In2GaAlO6 in P-6m2, -1.5% biaxial strain in the (11-20) plane
functional: HSE06@PBE
theoretical minimum vertical band gap: 3.594 eV

La2ReO5 in I4/m
functional: DFT (PBEsol)
theoretical minimum vertical band gap: 1.045 eV

TlCdLaMoO₆ in No. 216
functional: PBE0@PBE
theoretical minimum vertical band gap: 5.148 eV

ordered Ga₀.₈Al₀.₂P in No. 44, -3.6% biaxial (001) strain at constant perpendicular cell length
functional: DFT (PBE)
theoretical minimum vertical band gap: 1.684 eV

MgZnO2 in Pm, +1% biaxial strain in the (001) plane, other dimensions held
functional: DFT (PBE)
theoretical minimum vertical band gap: 2.098 eV
observed: MgZnO2 (alloy, P63mc): band gap = 4.5 eV (film)

Hf₃SiO₈ in No. 10, at a pressure of 3 GPa
functional: PBE0@PBE
theoretical minimum vertical band gap: 5.599 eV

ScLiH₂F₂ in No. 160
functional: PW91
theoretical minimum vertical band gap: 3.099 eV

GeSi₅ in No. 156
functional: PBE0
theoretical minimum vertical band gap: 2.822 eV